DFT results

Compound & Space group & System & Method & Remark & Theoretical VBM–CBM gap [eV] & measured \\
\hline
Al$_2$Cu$_2$Se$_3$Te & C2 & - & PBE & - & 0.81 & - \\
MgTe & Fm-3m & +1.5% biaxial strain in the (001) plane, other dimensions held & HSE06@PBE & - & 0.99 & unstrained MgTe (phase not stated): band gap 3.5 eV (approximate value) \\
MoSSe & - & nanosheet & LAK & - & 1.47 & - \\
MoS$_5$Se$_3$W$_3$ & Pm & at 8 GPa & GW (G₀W₀@PBE) & - & 0.88 & - \\
AlN & - & +1% axial strain in the [0001] direction & PBEsol & - & 4.09 & unstrained AlN (wurtzite, P63mc): band gap 6.2 eV (300 K, direct) \\
Co$_3$Si$_8$V & Cmmm & - & PBE & - & 0.00 & - \\
I$_6$Li$_2$Pd & I4/mmm & - & optB86b-vdW & - & 0.00 & - \\
Ba$_2$O$_6$TiZr & P4/mmm & -2% axial strain in the [001] direction & PBEsol & - & 2.25 & unstrained Ba2O6TiZr (alloy, Pm-3m): band gap 3.3 eV (diffuse reflectance) \\
ordered Ge$_{0.25}$Si$_{0.75}$C & P3m1 & at 20 GPa & GW (G₀W₀@PBE) & - & 1.97 & - \\
ordered Mg$_{0.5}$Cd$_{0.5}$Te & P3m1 & - & r²SCAN & - & 1.76 & - \\
Hg$_4$SSe$_2$Te & Amm2 & - & revPBE+D3(BJ) & - & 0.00 & - \\
Bi$_2$FeO$_6$Ru & R3 & biaxial ε$_∥$ = +1%, (0001) plane & HSE06 & doubtful & 0.00 & - \\
In$_2$N$_4$ScY & R$\bar{3}$m & -4.5% axial strain in the [11$\bar{2}$0] direction & LDA & - & 1.34 & - \\
GeSi$_5$ & C2/m & +1% axial strain in the [010] direction & GFN1-xTB (tight binding) & - & 0.45 & - \\
ordered AlAs$_{0.25}$Sb$_{0.75}$ & I$\bar{4}$2m & - & PBE0@PBE & - & 2.24 & - \\
pyrite-type Se$_2$Zn & - & - & r2SCAN+rVV10 & - & 1.09 & - \\